Compound; Symmetry; Case; Method; Result; measured
Cu2PtC6N8H6; P-3m1, No. 164; Ag substituting for Cu, substitution level 1/6; r2SCAN+D3(BJ); "lattice constant a 7.736 Å; unit-cell parameter c 5.882 Å; avg. dopant–NN distance (4 neighbors) 2.231 Å; volume change per atom 2.963 %"; -
hafnium sulfide (HfS3); P21/m, No. 11; Ru substituting for S (site 2 of 3), dopant: Ru, 16.7%; r2SCAN+rVV10; "lattice constant a 4.976 Å; unit-cell parameter c 8.671 Å; volume change per atom -4.463 %"; -
Fe2CoGe; F-43m; Cu substituting for Fe (next to 4 Fe and 4 Ge), 6.25% Cu; r2SCAN; "lattice constant a 5.699 Å; avg. dopant–NN distance (8 neighbors) 2.518 Å; volume change per atom 0.297 %"; -
Ge1 Pd1 S3; Cmc21, No. 36; -; r2SCAN+rVV10; "lattice constant a 3.450 Å; b-axis length 20.68 Å; unit-cell parameter c 6.003 Å; volumetric mass density 4.270 g cm⁻³; nearest-neighbor distance averaged over all atoms 2.257 Å; mean interlayer spacing ⟨d⟩ 10.34 Å"; Ge1 Pd1 S3 (monoclinic): density 4.298 g/cm³ (X-ray density)
ordered Sn0.5Ge0.5Se2; P-42c, No. 112; -; HSE06; "lattice constant a 6.029 Å; unit-cell parameter c 9.855 Å; volumetric mass density 4.702 g cm⁻³; nearest-neighbor distance averaged over all atoms 2.398 Å; minimum distance between any two atoms 2.366 Å"; -
Mg-Ag-Zn compound MgAgZn2; I-4m2, No. 119; -; r2SCAN; "lattice constant a 4.170 Å; unit-cell parameter c 7.383 Å"; -
La2Cu2O5; Pbam; -; r2SCAN; "lattice constant a 5.436 Å; b-axis length 10.50 Å; unit-cell parameter c 3.897 Å"; a = 5.535, b = 10.449, c = 3.873 Å (10 K, diffraction, on the paper's own axes)
Ga3 In3 P4 Sb2; P1, No. 1; -; r2SCAN; "lattice constant a 4.161 Å; b-axis length 8.448 Å; unit-cell parameter c 9.381 Å"; -
C5 Mo2 Si2 Ti1; R3m, No. 160; -; r2SCAN; "lattice constant a 3.169 Å; unit-cell parameter c 40.70 Å"; -
NiAs-type TiSe; P63/mmc, No. 194; Hf substituting for Ti, substitution level 1/18; r2SCAN; "lattice constant a 3.431 Å; unit-cell parameter c 6.782 Å; avg. dopant–NN distance (6 neighbors) 2.653 Å; volume change per atom 0.791 %"; -
yttrium scandium indium telluride (YSc2In3Te6); C2/m, No. 12; Cd substituting for In (site 2 of 2), substitution level 1/9; r2SCAN; "lattice constant a 7.441 Å; b-axis length 12.85 Å; unit-cell parameter c 8.308 Å; avg. dopant–NN distance (6 neighbors) 3.320 Å; volume change per atom -0.694 %"; -
Pt-Au-Ag compound PtAu4Ag4; I4/mmm, No. 139; -; r2SCAN; "lattice constant a 8.600 Å; unit-cell parameter c 4.164 Å; volumetric mass density 15.25 g cm⁻³; nearest-neighbor distance averaged over all atoms 2.837 Å; minimum distance between any two atoms 2.837 Å"; -